When B2 YAu [Pm-3m] is calculated with DFT-PBEsol, the volume is 22.4 Å^3/atom. Measurements on it find a volume of 22.54 Å³/atom (diffraction).

When D022 TaNi₃ [I4/mmm] is calculated with DFT (r2SCAN), the volume is 12.0 Å^3/atom. In the lab, TaNi3 (I4/mmm) shows a volume of 12.26 Å³/atom (diffraction).

We ran CHGNet 0.3.0+D3(BJ) (machine-learned potential) on BaAlGeH [P3m1] (biaxially strained by -2% in the (0001) plane) and found that its volume is 20.5 Å^3/atom. As measured, unstrained BaAlGeH (P3m1) has a volume of 21.32 Å³/atom (300 K, diffraction).

We ran GFN1-xTB (tight binding) on zinc-blende InP [F-43m] (+0.75% biaxial strain in the (111) plane) and found that its volume is 26.9 Å^3/atom. In the lab, unstrained InP (F-43m) shows a volume of 25.03 Å³/atom (diffraction).

When rock-salt titanium monocarbide (uniaxial strain ε = -0.5% along [111]) is calculated with PET-MAD-S 1.6 (machine-learned potential), the volume is 10.2 Å^3/atom. Experiment gives unstrained TiC (Fm-3m) a volume of 10.13 Å³/atom (diffraction).

When fluorite-type lanthanum dihydride [Fm-3m] (biaxially strained by +1% in the (001) plane) is calculated with DFT-PBE, the volume is 15.3 Å^3/atom. When unstrained LaH2 (Fm-3m) is measured, the volume is 15.00 Å³/atom (diffraction).

When germanium carbide (GeC) [R-3m] is calculated with GFN1-xTB (tight binding), the volume is 12.9 Å^3/atom.

We ran PET-MAD-S 1.6+D3(BJ) (machine-learned potential) on rock-salt sodium fluoride [Fm-3m] and found that its volume is 11.9 Å^3/atom. Experiment gives it a volume of 12.44 Å³/atom (303 K, diffraction).

When molybdenum (Mo) is calculated with DFT (r2SCAN), the volume is 15.7 Å^3/atom. In the lab, it shows a volume of 15.58 Å³/atom (diffraction).

We ran SevenNet-0 (machine-learned potential) on cubic Ag2O [Pn-3m] (at 3 GPa) and found that its volume is 18.0 Å^3/atom. Measurements on Ag2O (Pn-3m) at ambient pressure find a volume of 17.50 Å³/atom (diffraction).

When NaH [Fm-3m] is calculated with DFT-PBEsol, the volume is 13.8 Å^3/atom. In experiments on it, the volume is 14.53 Å³/atom (diffraction).

When lithium carbodiimide (Li₂CN₂) [I4/mmm] (uniaxial strain ε = -1% along [001]) is calculated with DFT-PBE, the volume is 12.1 Å^3/atom. Experiment gives unstrained Li2CN2 (I4/mmm) a volume of 11.78 Å³/atom (diffraction).

When ordered Ga₀.₅Al₀.₅Sb [R-3m] is calculated with PBE+D3(BJ), the volume is 23.5 Å^3/atom.

We ran DFT-PBE on D022 titanium trialuminide [I4/mmm] and found that its volume is 15.9 Å^3/atom.

When B2 MgAg is calculated with DFT (LDA), the volume is 17.0 Å^3/atom. In the lab, MgAg (Pm-3m) shows a volume of 17.64 Å³/atom (diffraction).

We ran revTPSS on GaAlN2 [P3m1] and found that its volume is 11.0 Å^3/atom.

When Heusler ScPd2Al [Fm-3m] is calculated with DFT (LDA), the volume is 15.2 Å^3/atom.

When Mg3ZnO4 [Pm-3m] (-3% biaxial strain in the (001) plane) is calculated with DFT (r2SCAN), the volume is 9.0 Å^3/atom.

We ran DFT (LDA) on CSi₃ [R3m] and found that its volume is 14.1 Å^3/atom.

When Nb₂CAs MAX phase [P6₃/mmc] is calculated with DFT-PBEsol, the volume is 14.0 Å^3/atom.

We ran PBE+D3(BJ) on GaBNAs [P-6m2] and found that its volume is 15.7 Å^3/atom.

We ran DFT (LDA) on half-Heusler MgNiSb [F-43m] and found that its volume is 17.5 Å^3/atom.

We ran optB88-vdW on half-Heusler ScPdSb [F-43m] (under an applied pressure of 3 GPa) and found that its volume is 21.3 Å^3/atom.

We ran DFT (LDA) on TiSiC₂ [P-4m2] (biaxially strained by -3% in the (110) plane) and found that its volume is 11.1 Å^3/atom.